Simulation summary

formula; space group; system; observed; theory; remark; calculated E_gap [eV]
In2O3 (indium oxide); C2/m; (001) surface, t_film = 6.6 Å; bulk In2O3 (Ia-3): band gap = 2.8 eV (indirect); PBEsol; -; 0.89
Al2TeSe; -; sheet; -; HSE06@PBE; -; 2.34
Cu2SrO3(100); Pmmn; t_film = 4.0 Å; -; r2SCAN; doubtful: the gap is so narrow that the bands may be crossed or inverted; 0.10
ferruccite (sodium tetrafluoroborate); -; (001) surface, t_film = 6.9 Å; -; PBEsol; -; 7.70
PtNiGe2; Pmc21; (010) surface, 12.1 Å film; -; PBEsol; -; 0.00
ordered Al1.5Ga0.5O3; R-3; -; Al1.5Ga0.5O3 (alloy, R-3c): band gap = 7.88 eV (film, XPS energy-loss onset); PBE+D3; -; 4.48
GeSi5(010); Imm2; H-terminated 17.4 Å slab; -; r2SCAN; -; 1.02
orthorhombic zinc silicon nitride(100); Pna21; t_film = 7.9 Å; -; HSE06@PBE; -; 3.44